Simulation summary

1. WRu2Co in P4/mmm: PBE DOS within ~0.2 eV of EF 0.859 states/eV per atom, ⟨vF⟩ 3.875 10⁵ m/s, Hill shear modulus 161.1 GPa, modulus of elasticity (Hill average) 409.6 GPa, stiffness matrix element C11 450.4 GPa, stiffness matrix element C12 197.7 GPa
2. half-Heusler MgNiBi, under an applied pressure of 2 GPa: r2SCAN DOS within ~0.2 eV of EF 0.461 states/eV per atom, ⟨vF⟩ 7.097 10⁵ m/s
3. LuTlTe2 in I4/mcm: AM05 (remark: doubtful) mh* (harmonic average over directions) 0.430 m0
4. Al3InN4 in Pm-3m, uniaxially strained by -1% along [110]: LDA volume 9 A^3/atom
5. Mg2CdZn2O5 in R3m, uniaxially strained by -1.5% along [0001]: PBEsol mh* (harmonic average over directions) 0.697 m0, energy relative to the unstrained structure 1.601 meV atom⁻¹, uniaxial stress (tension positive) -2.535 GPa
6. HfZrSSe3 in P3m1, +0.75% biaxial strain parallel to (0001): r2SCAN calculated band gap Eg 0.6 eV
7. YSc6InN8 in C2/m: r2SCAN mh* (harmonic average over directions) 0.399 m0
8. cubic SrTiO3 in Pm-3m, +1% biaxial strain parallel to (111): PET-MAD-S 1.6 (machine-learned potential) volume 12 A^3/atom [observed: unstrained SrTiO3 (Pm-3m): volume 11.91 Å³/atom (diffraction)]
9. Al4SbAs3 in P-43m, +0.75% biaxial strain parallel to (001): r2SCAN (remark: without LO-TO splitting) highest phonon wavenumber at q = 0 (without LO–TO splitting) 391 cm^-1
10. w-InN, strained +2.25% in shear between [11-20] and [0001]: PET-OMAD-S (machine-learned potential) lowest zone-center optical phonon frequency (negative if imaginary) 79.28 cm^-1
11. B2 WMo: PBE volume 16 A^3/atom
12. MnNi4 in I4/mmm: PBE calculated band gap Eg 0.0 eV
13. NiAgCu2 in R3m, +2% uniaxial strain along [0001], other dimensions held: PBE average distance from each atom to its closest neighbor 2.578 Å, smallest first-neighbour distance of silver 2.675 Å, largest Ag–ligand distance in the first coordination shell 2.821 Å
14. perovskite NaSbO3 in Pnma: PET-MAD-S 1.6 (machine-learned potential) volume 11 A^3/atom [observed: volume 11.21 Å³/atom (diffraction)]
15. MnFe2Pd2Ni7 in Pmm2: PBE calculated band gap Eg 0.0 eV
16. Pd3AgCuIn in P3m1: PBEsol DOS within ~0.2 eV of EF 0.361 states/eV per atom
17. TaNbO5 in P2/m, -1.5% biaxial strain in the (100) plane, other dimensions held: PBEsol (remark: doubtful) mh* (harmonic average over directions) 4.707 m0
18. TaAg3 in Pm-3m, +3% uniaxial strain along [111]: EAM (force field) energy relative to the unstrained structure 7.057 meV atom⁻¹, uniaxial stress (tension positive) 4.248 GPa
19. LaYO3 in P3m1: LDA formation enthalpy -3.8 eV per atom
20. Cd2SeTe in P-4m2, +1% biaxial strain parallel to (001): Stillinger-Weber (force field) lowest zone-center optical phonon frequency (negative if imaginary) 88.24 cm^-1
21. rhodochrosite (MnCO3) in R-3c: PBE (remark: not the ground state) largest local magnetic moment (spin contribution) 4.237 Bohr magnetons [observed: ordered moment 5 μB (calcite, for Mn)]
22. PtSi4 in P4/nbm, uniaxially strained by -1.5% along [100]: PBE (remark: doubtful: the k-mesh, or the interpolation on it, may be too coarse) DOS within ~0.2 eV of EF 0.289 states/eV per atom
23. NbW2Si6 in Fmmm: r2SCAN calculated band gap Eg 0.0 eV
24. Sr2ZnS3 in Pnma, +2.4% biaxial strain in the (001) plane: HSE06@PBE calculated smallest direct gap 3.344 eV